Computed values

TiNi3Al5 (Imm2) was studied in r2SCAN, where its density equals 4.359 g/cm³, its mean distance to the nearest neighbour equals 2.437 Å, its lattice constant a equals 4.042 Å, its lattice constant b equals 11.87 Å, its lattice constant c equals 5.701 Å and its mean distance from the Ni site to its 8 nearest neighbours equals 2.456 Å.

Within r2SCAN, Mn2CoSi (F-43m, No. 216) is found to have a density of 6.627 g/cm³, a mean distance to the nearest neighbour of 2.521 Å, a lattice constant a of 5.822 Å and a mean distance from the Si site to its 8 nearest neighbours of 2.521 Å.

Within HSE06, Mg5Mn2Se3Te4 (R3m) is found to have a density of 3.847 g/cm³, a mean distance to the nearest neighbour of 2.661 Å, a lattice constant a of 4.400 Å, a lattice constant c of 75.61 Å and a mean distance from the Mn site to its 4 nearest neighbours of 2.719 Å.

Within r2SCAN, Zn2InBi2 (I4/mmm) is found to have a density of 8.229 g/cm³, a mean distance to the nearest neighbour of 2.970 Å, a lattice constant a of 4.082 Å, a lattice constant c of 16.07 Å and a mean distance from the Bi site to its 4 nearest neighbours of 2.825 Å.

AgCr4MnSe8 (F-43m, No. 216) (biaxial ε_∥ = -1.6%, (001) plane) was studied in PBEsol, where its density equals 5.829 g/cm³, its mean distance to the nearest neighbour equals 2.458 Å, its shortest distance from Ag to its first shell of neighbours equals 2.504 Å, its longest distance from Ag to its first shell of neighbours equals 2.504 Å and its strain normal to the (001) plane equals 2.064 %.

ErOs2 (Fd-3m, No. 227) was studied in PBEsol, where its density equals 17.54 g/cm³, its mean distance to the nearest neighbour equals 2.788 Å, its lattice constant a equals 7.457 Å and its mean distance from the Er site to its 16 nearest neighbours equals 3.126 Å.

Within r2SCAN, TaO2 (I41/a) is found to have a density of 10.07 g/cm³, a mean distance to the nearest neighbour of 1.972 Å, a lattice constant a of 13.75 Å, a lattice constant c of 5.946 Å and a mean distance from the Ta site to its 6 nearest neighbours of 2.059 Å. Measurements on it find a = 13.32, c = 6.12 Å (diffraction). Measurements on TaO2 (tetragonal, P42/mnm) find a density of 10 g/cm³ (298 K).

Ba2GeF8 (C2/m, No. 12) was studied in r2SCAN, where its density equals 4.388 g/cm³, its mean distance to the nearest neighbour equals 2.079 Å, its lattice constant a equals 10.41 Å, its lattice constant b equals 7.821 Å, its lattice constant c equals 4.914 Å and its β of the conventional cell equals 109.3 °.

PbNi2Br6 (P-31m) was studied in r2SCAN+rVV10, where its density equals 5.342 g/cm³, its mean distance to the nearest neighbour equals 2.628 Å, its lattice constant a equals 6.724 Å, its lattice constant c equals 6.384 Å and its mean distance from the Pb site to its 6 nearest neighbours equals 2.970 Å.

Within r2SCAN+D3(BJ), tin diselenide (SnSe2) (R-3m, No. 166) is found to have a density of 5.731 g/cm³, a mean distance to the nearest neighbour of 2.711 Å, a lattice constant a of 3.824 Å, a lattice constant c of 18.99 Å and a mean distance from the Sn site to its 6 nearest neighbours of 2.711 Å. In the lab, SnSe2 (trigonal, P-3m1) shows a density of 6.01 g/cm³.

NbV7C8 (P3m1, No. 156) was studied in r2SCAN, where its density equals 5.516 g/cm³, its mean distance to the nearest neighbour equals 1.989 Å, its lattice constant a equals 3.438 Å, its lattice constant c equals 16.05 Å and its mean distance from the V site to its 4 nearest neighbours equals 2.019 Å.

Within r2SCAN, Cu3In2Ge (Amm2, No. 38) is found to have a density of 8.226 g/cm³, a mean distance to the nearest neighbour of 2.627 Å, a lattice constant a of 4.167 Å, a lattice constant b of 4.156 Å, a lattice constant c of 11.49 Å and a mean distance from the Ge site to its 8 nearest neighbours of 2.726 Å.

Within r2SCAN, ScInGa2Se6 (Imm2) is found to have a density of 5.097 g/cm³, a mean distance to the nearest neighbour of 2.540 Å, a lattice constant a of 4.033 Å, a lattice constant b of 35.17 Å, a lattice constant c of 7.102 Å and a mean distance from the Se site to its first shell of neighbours of 2.700 Å.

Within PBEsol, Na2YSbO4 (P2/m) is found to have a density of 4.793 g/cm³, a mean distance to the nearest neighbour of 2.339 Å, a lattice constant a of 5.861 Å, a lattice constant b of 3.396 Å, a lattice constant c of 5.918 Å and a β of the conventional cell of 109.4 °.

Within PBEsol, CuAu2Sb (Pmmm, No. 47) is found to have a density of 12.19 g/cm³, a mean distance to the nearest neighbour of 2.638 Å, a lattice constant a of 3.845 Å, a lattice constant b of 3.888 Å, a lattice constant c of 5.277 Å and a mean distance from the Cu site to its 6 nearest neighbours of 2.702 Å.

Within r2SCAN, MoCo3Si5 (P3m1, No. 156) is found to have a density of 5.837 g/cm³, a mean distance to the nearest neighbour of 2.301 Å, a lattice constant a of 3.772 Å, a lattice constant c of 9.537 Å and a mean distance from the Co site to its 8 nearest neighbours of 2.336 Å.